First-principles data

Compound, Space group, Theory, Volume [Å³/atom], measured
Pb2HfO4, "I4/mmm, No. 139", HSE06, 15.5, -
Ba(SCN)2, "C2/c, No. 15", r2SCAN, 21.8, volume 21.29 Å³/atom (diffraction)